Computed values

| formula | symmetry | case | method | remark | computed band-gap energy [eV] | expt. |
|---|---|---|---|---|---|---|
| SnSiO4 | C2, #5 | - | PBE | - | 2.47 | - |
| Mg3Zn3N4 | P2/m, #10 | - | PBEsol | - | 0.91 | - |
| GeSiO4 | I41md | +2.25% uniaxial strain along [001], other dimensions held | PBE0@PBE | - | 5.31 | - |
| Au2P3 | C2/m, #12 | ε_[001] = +3%, uniaxial | mBJ | - | 0.00 | - |
| GeSc2Se2Te2 | Imm2, #44 | pressurized to 1 GPa | PBE | doubtful: the gap is so narrow that the bands may be crossed or inverted | 0.11 | - |
| GeSb2STe3 | - | sheet, -3% uniaxial strain in its plane, at right angles to a shortest lattice vector | HSE03 | - | 0.48 | - |
| Bi2FeAlO6 | R3 | +2% biaxial strain in the (0001) plane, other dimensions held | PBEsol | not the ground state | 0.86 | - |
| LiNaSi2 | Imm2, #44 | pressurized to 6 GPa | PBE | - | 0.00 | - |
| IrRuBr6 | P-31m, #162 | - | LDA | - | 0.00 | - |
| Ga5InN6 | Cm, #8 | under biaxial strain of -0.5% in the (001) plane | PBEsol | - | 1.26 | - |
| Bi2PbSe4 | - | nanosheet, uniaxial strain ε_yy = +2%, y in-plane and ⊥ shortest lattice vector | SCAN | - | 1.00 | - |
| quartz (silicon dioxide) | P3121, #152 | - | PBE | - | 5.85 | band gap = 8.9 eV (hexagonal, direct) |
| Al6AgCo3Ru2 | P-3m1, #164 | - | revPBE | - | 0.00 | - |
| PbMgO2 | P4mm, #99 | - | revPBE+D3(BJ) | - | 1.76 | - |
| Ga2In2N3As | Cm, #8 | - | LDA | - | 0.00 | - |
| Ba3HfZr2O9 | P4/mmm | - | HSE06@PBE | - | 5.10 | - |
| Co3ZrB2 | P6/mmm, #191 | ε_[11-20] = +1%, uniaxial | r²SCAN | - | 0.00 | - |
| Pd8Pb3Si | P-6m2 | at 12 GPa | r²SCAN | - | 0.00 | - |
| ZrHfSrBaO6 | P4/nmm, #129 | - | HSE06@PBE | - | 5.27 | - |
| monoclinic sodium hexafluoroscandate | - | under biaxial strain of -2% in the (001) plane | r²SCAN | - | 7.99 | - |
| Sc2CdS4 | P1, #1 | - | LDA | - | 2.08 | Sc2CdS4 (spinel, Fd-3m): band gap = 2.3 eV |
| ZnMgO2 | R3m, #160 | - | GW (G0W0 from PBE) | - | 3.27 | ZnMgO2 (alloy, P63mc): band gap = 4.5 eV (film) |
| GaScYN3 | I4mm, #107 | - | GW (G0W0 from PBE) | - | 1.33 | - |
| Nb2TaTiN4 | P4/mmm, #123 | - | r²SCAN | - | 0.00 | - |